Q: What does r2SCAN give for ordered Mg0.25Cd0.25Zn0.5As in P21?
A: The shear modulus is 32 GPa and the Young's modulus is 83 GPa.

Task: estimate the r2SCAN result for LaThBiTe in P4/nmm.
Answer: shear modulus 37 GPa and Young's modulus 93 GPa

Task: estimate the r2SCAN+D4 result for Si3C2S2(001) in P-4m2.
Answer: surface energy 0.14 J/m²

Q: What does G0W0 with spin-orbit coupling give for ZnGa4ON4 in Cmc21?
A: The calculated band gap is 3.11 eV.

Task: estimate the HSE06 result for Li3AgPb2Te4 in P-3m1.
Answer: calculated band gap 1.71 eV

Task: estimate the r2SCAN result for rhodium ditelluride in Pnma.
Answer: calculated band gap 0.00 eV
As measured, RhTe2 (Pa-3) has a band gap of 0 eV (a metal, no gap).

Task: estimate the r2SCAN result for Ca3Ag4I10 in P-1.
Answer: density 4.59 g/cm³ and cohesive energy 2.89 eV/atom

Q: What does HSE06 give for PbZrS3 in Pnma?
A: The calculated least direct gap is 1.65 eV.

Q: What does HSE06 give for ordered BeSe0.25S0.75 in P-43m?
A: The formation energy is -1.12 eV per atom.

Task: estimate the HSE06 result for silicon(IV) sulfide in I-42d.
Answer: calculated least direct gap 4.01 eV

Q: What does r2SCAN give for LiCaCuSiS4 in P31?
A: The static dielectric constant is 12.7.

Q: What does r2SCAN give for Sr2Pb in Fm-3m?
A: The calculated band gap is 0.72 eV.